Computed values

When Ti4AlC2As [P-6m2, #187] is calculated with optB88-vdW, the density of electronic states g(E) within roughly 0.4 eV on either side of the Fermi level is 0.518 states/eV per atom.
We ran DFT-PBE on BaSrHf2O6 [Cmmm] and found that its electron effective mass is 0.49 m_e.
We ran GFN1-xTB (tight binding) on SnSiGe2 [P3m1] and found that its mixing energy relative to SnSi3 and SnGe3 in the P3m1 structure is -76.83 meV/atom.
We ran DFT-PBE on a Cu dopant on a Zn site in CdZnSSe [P3m1, #156] (1 in every 9 substituted) and found that its calculated largest spacing between adjacent energy levels near the Fermi level is 0.605 eV and its calculated E_LUMO − E_HOMO is 0.000 eV. When Cd0.5Zn0.5S0.5Se0.5 (wurtzite, P63mc) is measured, the band gap is 2.45 eV (film, 300 K, optical transmission).
When a Cd dopant on an In site in InGaAl2Sb4 [P222, #16] (with 16.7% cadmium) is calculated with DFT-PBEsol, the lattice constant a is 3.092 angstrom, the b lattice parameter is 7.813 angstrom, the c lattice constant is 7.889 angstrom, the average bond length at the dopant site (6 nearest neighbors) is 2.990 angstrom and the change in average atomic volume is -0.306 %.
We ran PET-OMat-S (machine-learned potential) on AuCrO2 [R-3m, #166] and found that its volume per atom is 12.6 Å^3/atom.
When a (11-20)-oriented surface of GaAlPSb [R3m, #160] (8.3 Å thick) is calculated with WC (remark: doubtful: it includes the strain energy of another functional's geometry), the surface energy is 0.57 J/m^2.
We ran DFT (LDA) on GaSb and found that its volume per atom is 27.8 Å^3/atom.
We ran DFT-PBE on a neutral Mo-on-W antisite in W2Mo [P-3m1] (27-atom cell) and found that its density of electronic states g(E) within roughly 0.4 eV on either side of the Fermi level is 0.538 states/eV per atom.
When a (10-11)-oriented surface of W6Cr7 [R-3m, #166] (8.2 Å thick) is calculated with PET-OMat-S (machine-learned potential), the surface energy is 3.23 J/m^2.
When LiI3O8 [P-4, #81] is calculated with DFT-r2SCAN (remark: doubtful), the reciprocal of the direction-averaged inverse hole effective mass is 2.017 m_e.
When a B dopant on a C site in Si2CGe [P3m1, #156] (1 in every 9 substituted) is calculated with DFT-PBEsol, the lattice constant a is 3.429 angstrom, the c lattice constant is 5.976 angstrom, the average bond length at the dopant site (4 nearest neighbors) is 2.060 angstrom and the change in average atomic volume is 0.821 %.
When a neutral Y antisite on the Ga site (site 2 of 2) in GaY2N3 [P3m1, #156] (36-atom simulation cell, with respect to the elemental phases) is calculated with DFT-PBEsol, the defect formation energy is -3.71 eV.
We ran r2SCAN+D3(BJ) on Ga8Te4Se3S [P3m1, #156] (remark: doubtful: it includes the strain energy of another functional's geometry) and found that its mixing energy relative to Ga2TeSe and Ga2TeS in the P-6m2 structure is 1.298 meV/atom.
When a neutral Zr vacancy in anatase-type ZrO2 [I41/amd] (30-atom cell, Zr-rich) is calculated with PET-OMat-S (machine-learned potential), the defect formation energy is 17.24 eV.
When a (110)-oriented surface of half-Heusler ScPdSb (11.1 Å thick) is calculated with PET-OMAD-S (machine-learned potential), the surface energy is 1.32 J/m^2.
We ran rev-vdW-DF2 on a 2D sheet of SnPb3O4 [I4mm, #107] (layer number N = 1) and found that its ΔEf is -1.23 eV atom⁻¹.
We ran revPBE on a (100)-oriented surface of Mg2SnSiN4 [I-4, #82] (11.8 Å thick) and found that its valence band maximum below the vacuum level is 4.85 eV.
We ran DFT-PBEsol on a vanadium dopant on a Mo site in WMoSi4 [Fddd, #70] (1 in every 4 substituted) and found that its density of electronic states g(E) within roughly 0.4 eV on either side of the Fermi level is 0.184 states/eV per atom.
When Sc2GaN3 [P-3m1, #164] is calculated with DFT-PBEsol, the ΔEf is -1.43 eV atom⁻¹.
When a neutral Al vacancy defect (10-fold site) in PtCuAl4 [R-3m, #166] (24-atom simulation cell, with respect to the elemental phases) is calculated with DFT-r2SCAN (remark: doubtful), the defect formation energy is 2.31 eV.
We ran DFT (LDA) on a Bi dopant on a La site in orthorhombic LaScO3 [Pnma, #62] (1 in every 8 substituted) and found that its calculated largest spacing between adjacent energy levels near the Fermi level is 3.740 eV and its calculated E_LUMO − E_HOMO is 3.740 eV. When undoped LaScO3 (Pnma) is measured, the band gap is 6.0 eV (onset of optical conductivity).
We ran r2SCAN+rVV10 on a neutral W antisite on the Mo site in WMo2Si6 [C222, #21] (36-atom simulation cell, with respect to the elemental phases) (remark: doubtful: it includes the strain energy of another functional's geometry) and found that its defect formation energy is 0.61 eV.
When a (0001)-oriented film of GaP (≈13 Å thick, Ga → B substitution at the outermost Ga sites) is calculated with revPBE, the calculated electronic band gap is 0.00 eV.
When In substituting for Zn in ZnTe [F-43m] (1 in 16) is calculated with DFT-PBE, the substitution energy is 1.18 eV.
We ran HSE06@PBE on a 2D sheet of WMoSe4 [Pmmn, #59] (2-layer) and found that its valence band maximum below the vacuum level is 5.27 eV.
We ran DFT-PBEsol on neutral Cu at an interstitial site in GeSi2N4 [P2_1/m, #11] (periodic cell with 28 atoms) and found that its largest atomic shift in the host crystal is 0.128 angstrom.
When CoBr3 [P6_3/mcm, #193] is calculated with rev-vdW-DF2, the ΔEf is -0.62 eV atom⁻¹.
We ran PBE+D4 on BiTeI [P3m1, #156] and found that its calculated smallest direct gap is 1.149 eV. In the lab, BiTeI (P-3m1) shows a band gap of 0.38 eV.
We ran DFT-PBE on CaCu5-type LaNi5 [P6/mmm, #191] and found that its calculated electronic band gap is 0.00 eV. Experimentally, it has a band gap of 0 eV (Haucke compound, a metal, no gap).
When HfGeO4 [P2_1/c, #14] is calculated with SCAN, the volume per atom is 10.8 Å^3/atom. Experiment gives HfGeO4 (I41/a) a volume of 10.34 Å³/atom (diffraction).
When a 2D sheet of WMoS2Se2 [Pm, #6] (2-layer) is calculated with DFT (LDA), the valence band maximum below the vacuum level is 5.44 eV.